cubic PtCu [No. 221]
functional: MEAM (force field)
volume: 12.9 Å³ per atom

monoclinic TaRuS₄ [No. 14], 5 GPa
functional: DFT-r2SCAN
volume: 16.3 Å³ per atom

tetragonal InNaO [No. 123]
functional: DFT-r2SCAN
volume: 16.4 Å³ per atom

Mg2Zn2S3Se [P1], Cm order with 50% unlike pairs
functional: DFT-PBE
remark: doubtful: it relaxed to a cell whose proportions differ from the given one's by over 8%
volume: 22.4 Å³ per atom

hexagonal ordered Ta₀.₅Nb₀.₅C [No. 174]
functional: PET-MAD-S 1.6 (machine-learned potential)
volume: 12.3 Å³ per atom

geikielite (magnesium titanate) [No. 148], 5 GPa
functional: rigid-ion Morse (force field)
volume: 10.3 Å³ per atom
observed: MgTiO3 (R-3) at ambient pressure: volume = 10.25 Å³/atom (diffraction)

Li4AgF5 [R-3m]
functional: PET-MAD-S 1.6 (machine-learned potential)
volume: 9.2 Å³ per atom

trigonal ordered Ga₀.₇₅Al₀.₂₅As [No. 156], 2 GPa
functional: DFT-PBE
volume: 23.2 Å³ per atom

trigonal ordered W₀.₂₅Mo₀.₇₅S₁.₇₅Se₀.₂₅ [No. 156], (0001) biaxial strain, ε = +1%
functional: GFN1-xTB (tight binding)
remark: doubtful: it relaxed to a cell whose proportions differ from the given one's by over 8%
volume: 18.1 Å³ per atom

orthorhombic TaAl₂ [No. 65]
functional: DFT-r2SCAN
volume: 15.9 Å³ per atom

rutile titanium dioxide [No. 136], (100) biaxial strain, ε = +1.5%
functional: rigid-ion Morse (force field)
volume: 10.6 Å³ per atom
observed: unstrained TiO2 (P42/mnm): volume = 10.41 Å³/atom (diffraction)

hexagonal ordered Hf₀.₅Zr₀.₅N [No. 187], (0001) biaxial strain, ε = +1.6%
functional: DFT (LDA)
volume: 11.6 Å³ per atom

rock-salt indium arsenide
functional: GFN1-xTB (tight binding)
volume: 19.5 Å³ per atom
observed: InAs (F-43m): volume = 27.79 Å³/atom (diffraction)

cubic ordered Mg₀.₇₅Zn₀.₂₅O [No. 221], -0.5% uniaxial deformation along [110]
functional: DFT-PBE
volume: 9.7 Å³ per atom

orthorhombic PbH₄ [No. 63]
functional: DFT-PBEsol
volume: 11.5 Å³ per atom

tetragonal sodium tetrafluoroaurate (NaAuF₄) [No. 140]
functional: DFT-PBE
volume: 15.0 Å³ per atom
observed: volume = 13.90 Å³/atom (diffraction)